{"compound": "CdHg3Se4", "space_group": "R3m", "system": "at 0.5 GPa", "method": "LDA", "remark": "without LO-TO splitting", "highest zone-center phonon frequency [cm⁻¹]": 195}
{"compound": "Y₂Ru₂Zn", "space_group": "Immm, No. 71", "system": "shear strain of +1.2% between the [010] and [100] directions", "method": "HSE06", "remark": "without LO-TO splitting", "highest zone-center phonon frequency [cm⁻¹]": 209}
{"compound": "orthorhombic Cu2GeSe3", "space_group": "Imm2", "system": "-1% biaxial strain in the (001) plane", "method": "PET-MAD-S 1.6 (machine-learned potential)", "remark": "without LO-TO splitting", "highest zone-center phonon frequency [cm⁻¹]": 267}
{"compound": "3R-LaCuO₂", "system": "-1.2% biaxial strain parallel to (0001)", "method": "PBEsol", "remark": "without LO-TO splitting", "highest zone-center phonon frequency [cm⁻¹]": 651, "experiment": "unstrained LaCuO2 (3-layer polytype, R-3m): highest zone-centre phonon = 652 cm⁻¹ (powder, Raman)"}
{"compound": "ordered PbSe₀.₅S₀.₂₅Te₀.₂₅", "space_group": "Cm, No. 8", "system": "uniaxially strained by +1% along [001]", "method": "HSE06", "remark": "without LO-TO splitting", "highest zone-center phonon frequency [cm⁻¹]": 169}
{"compound": "ZnAl₄As₄S", "space_group": "R3m, No. 160", "system": "same cell size and shape as ZnGa₄As₄S", "method": "PET-OMat-S (machine-learned potential)", "remark": "without LO-TO splitting", "highest zone-center phonon frequency [cm⁻¹]": 430}
{"compound": "TiCo2Pt", "space_group": "P4/mmm", "system": "-1.5% biaxial strain in the (001) plane", "method": "SevenNet-l3i5 (machine-learned potential)", "remark": "without LO-TO splitting", "highest zone-center phonon frequency [cm⁻¹]": 238}
{"compound": "TeP₂O₆F₂", "space_group": "P3̄, No. 147", "system": "-0.5% biaxial strain parallel to (0001)", "method": "HSE06+D3", "remark": "without LO-TO splitting", "highest zone-center phonon frequency [cm⁻¹]": 1090}
{"compound": "Ag2TlPO4", "space_group": "I-42m", "method": "r2SCAN", "remark": "without LO-TO splitting", "highest zone-center phonon frequency [cm⁻¹]": 964}
{"compound": "In₂S₃", "space_group": "C2/m, No. 12", "method": "r2SCAN", "remark": "without LO-TO splitting", "highest zone-center phonon frequency [cm⁻¹]": 311, "experiment": "In2S3 (tetragonal defect spinel, I41/amd): highest zone-centre phonon = 367 cm⁻¹ (Raman scattering)"}
{"compound": "Ga4P3As", "space_group": "P3m1", "system": "+0.5% biaxial strain in the (11-20) plane", "method": "r2SCAN", "remark": "without LO-TO splitting", "highest zone-center phonon frequency [cm⁻¹]": 378}
{"compound": "Hf₃GeO₈", "space_group": "I4̄2m, No. 121", "method": "r2SCAN", "remark": "without LO-TO splitting", "highest zone-center phonon frequency [cm⁻¹]": 771}
{"compound": "Ag2ZnSnS4", "space_group": "Pc", "system": "+1.5% biaxial strain in the (001) plane, other dimensions held", "method": "PET-MAD-S 1.6 (machine-learned potential)", "remark": "without LO-TO splitting", "highest zone-center phonon frequency [cm⁻¹]": 324}
{"compound": "Zr₄NiSn", "space_group": "I422, No. 97", "method": "PBEsol", "remark": "without LO-TO splitting", "highest zone-center phonon frequency [cm⁻¹]": 261}
{"compound": "NiCuAl₂", "space_group": "P6̄m2, No. 187", "method": "r2SCAN", "remark": "without LO-TO splitting", "highest zone-center phonon frequency [cm⁻¹]": 351}
{"compound": "VNO₂F₆", "space_group": "Cmmm, No. 65", "system": "at a pressure of 3 GPa", "method": "rVV10", "remark": "doubtful: it relaxed to a cell whose proportions differ from the given one's by over 8%; without LO-TO splitting", "highest zone-center phonon frequency [cm⁻¹]": 2327}
{"compound": "Ta₃MoSi₂", "space_group": "Cmmm, No. 65", "method": "PBEsol", "remark": "without LO-TO splitting", "highest zone-center phonon frequency [cm⁻¹]": 352}
{"compound": "Mg₂Hg₄Se₅Te", "space_group": "P3m1, No. 156", "method": "PET-OMAD-S (machine-learned potential)", "remark": "without LO-TO splitting", "highest zone-center phonon frequency [cm⁻¹]": 274}
{"compound": "BaCaPdGa", "space_group": "R3m", "method": "PET-OMAD-S (machine-learned potential)", "remark": "without LO-TO splitting", "highest zone-center phonon frequency [cm⁻¹]": 191}
{"compound": "Sc2InGaN4", "space_group": "R3m", "method": "PBEsol", "remark": "without LO-TO splitting", "highest zone-center phonon frequency [cm⁻¹]": 635}
{"compound": "LaTaO4", "space_group": "I41/a", "system": "+1.2% biaxial strain in the (001) plane", "method": "r2SCAN", "remark": "without LO-TO splitting", "highest zone-center phonon frequency [cm⁻¹]": 820, "experiment": "unstrained LaTaO4 (P21/c): highest zone-centre phonon = 832 cm⁻¹ (polycrystal, 97.5% dense, infrared reflectivity fit)"}
{"compound": "Nb2Cu3", "space_group": "Immm", "method": "SevenNet-0 (machine-learned potential)", "remark": "without LO-TO splitting", "highest zone-center phonon frequency [cm⁻¹]": 217}
{"compound": "ordered Cd₀.₄Hg₀.₄Zn₀.₂Te", "space_group": "R3m, No. 160", "method": "r2SCAN", "remark": "without LO-TO splitting", "highest zone-center phonon frequency [cm⁻¹]": 180}
{"compound": "Ta₂Cr", "space_group": "P4/nmm, No. 129", "method": "PET-OMat-S (machine-learned potential)", "remark": "without LO-TO splitting", "highest zone-center phonon frequency [cm⁻¹]": 288}
{"compound": "PbMg₃SSe₃", "space_group": "Pmm2, No. 25", "method": "PET-OMat-S (machine-learned potential)", "remark": "without LO-TO splitting", "highest zone-center phonon frequency [cm⁻¹]": 301}
{"compound": "Cu₂HgSnSe₂Te₂", "space_group": "Fmm2, No. 42", "system": "+1% axial strain along [010] at fixed cross-section", "method": "SevenNet-0 (machine-learned potential)", "remark": "without LO-TO splitting", "highest zone-center phonon frequency [cm⁻¹]": 173}
{"compound": "HfTiSe2Te2", "space_group": "Pm", "system": "+1.5% biaxial strain in the (100) plane, other dimensions held", "method": "rVV10", "remark": "without LO-TO splitting", "highest zone-center phonon frequency [cm⁻¹]": 242}
{"compound": "ordered Cd₀.₅Hg₀.₅O", "space_group": "I4̄2d, No. 122", "method": "r2SCAN", "remark": "without LO-TO splitting", "highest zone-center phonon frequency [cm⁻¹]": 457}
{"compound": "VRh", "space_group": "Pm3̄m, No. 221", "method": "PET-OMat-S (machine-learned potential)", "remark": "without LO-TO splitting", "highest zone-center phonon frequency [cm⁻¹]": 87}
{"compound": "GaAl5N5P", "space_group": "R3", "method": "PET-OMAD-S (machine-learned potential)", "remark": "without LO-TO splitting", "highest zone-center phonon frequency [cm⁻¹]": 699}
{"compound": "beta-GaSe", "space_group": "P63/mmc", "method": "rVV10", "remark": "without LO-TO splitting", "highest zone-center phonon frequency [cm⁻¹]": 288, "experiment": "highest zone-centre phonon = 306.4 cm⁻¹ (hexagonal layered (beta), single crystal, Raman scattering)"}
{"compound": "ordered In₀.₅Ga₀.₂₅Al₀.₂₅As", "space_group": "P4̄m2, No. 115", "method": "PET-OMAD-S (machine-learned potential)", "remark": "without LO-TO splitting", "highest zone-center phonon frequency [cm⁻¹]": 348}